Computed values

In₄SiO₈ [C2/m] / MACE-MPA-0 (machine-learned potential) / E_form -1.8 eV per atom
TaSe4 [P4/mcc] / PBEsol / E_form -0.5 eV per atom
HfNb₂CN₂ [I4mm] / MACE-MPA-0 (machine-learned potential) / E_form -1.2 eV per atom
strontium lead oxide (SrPbO₃) [Pm3̄m] / vdW-DF-cx (remark: doubtful: it includes the strain energy of another functional's geometry) / E_form -1.7 eV per atom [expt.: SrPbO3 (Pnma): formation enthalpy -949.4 kJ/mol (powder, 298.15 K, isoperibol solution calorimetry in 6M HCl)]
potassium scandium hafnium selenide (KScHf₂Se₆) [Amm2] / PBEsol / E_form -1.2 eV per atom
lead tin vanadium oxide (Pb₂SnV₆O₁₈) [R3m] / PBE+U / E_form -2.2 eV per atom
Pb₂SnS₂Te [Imm2] / PBE (remark: doubtful: it includes the strain energy of another functional's geometry) / E_form -0.4 eV per atom
silver titanium selenide (AgTi₃Se₆) [P3̄m1] / SevenNet-l3i5 (machine-learned potential) (remark: doubtful: it includes the strain energy of another functional's geometry) / E_form -1.0 eV per atom
CSi₁₁ [P3m1] / SevenNet-l3i5 (machine-learned potential) / E_form 0.1 eV per atom
TaCu [P-6m2] / PBEsol / E_form 0.3 eV per atom
GaScO3 [Cm] / RPBE (remark: doubtful: it includes the strain energy of another functional's geometry) / E_form -2.4 eV per atom
6H-SiC [P6₃mc], starting from P63mc structure 2 / PBEsol (remark: doubtful: it includes the strain energy of another functional's geometry) / E_form -0.3 eV per atom [expt.: formation enthalpy -65.2 kJ/mol (6H, 298 K)]
TeMoO₆ [P2₁/m] / PBEsol / E_form -1.4 eV per atom
Tb-Co-Hg compound TbCoHg [Pnma] / PBE / E_form -0.2 eV per atom
HfV3O8 [Pm] / PBE / E_form -2.6 eV per atom
lutetium molybdenum iron oxide (LuMo₂FeO₈) [P1] / PBE+U / E_form -2.4 eV per atom
barium zirconium tin oxide (Ba₂ZrSnO₆) [Fm3̄m] / PBEsol / E_form -2.9 eV per atom
Bi₃InS₃Se₃ [R3m] / r²SCAN+D4 (remark: doubtful: it includes the strain energy of another functional's geometry) / E_form -0.5 eV per atom
lead aluminum hafnium oxide (PbAl₂HfO₆) [P4/mmm] / SevenNet-0+D3(BJ) (machine-learned potential) / E_form -2.6 eV per atom
SrZrO3 [Cmcm] / LAK (remark: doubtful: it includes the strain energy of another functional's geometry) / E_form -3.6 eV per atom [expt.: SrZrO3 (Pnma): formation enthalpy -1778.2 kJ/mol (298 K)]
Gd-Pt-Hg-Mg compound GdPtHgMg [F4̄3m] / r2SCAN (remark: doubtful: it includes the strain energy of another functional's geometry) / E_form -0.7 eV per atom
SnSi₄Ge₅ [R3m] / MACE-MPA-0 (machine-learned potential) / E_form 0.0 eV per atom
Fe3Ge [Pm-3m] / SevenNet-l3i5 (machine-learned potential) / E_form -0.2 eV per atom
potassium scandium hafnium oxide (KScHf₂O₆) [I4̄2m] / SevenNet-0 (machine-learned potential) / E_form -3.2 eV per atom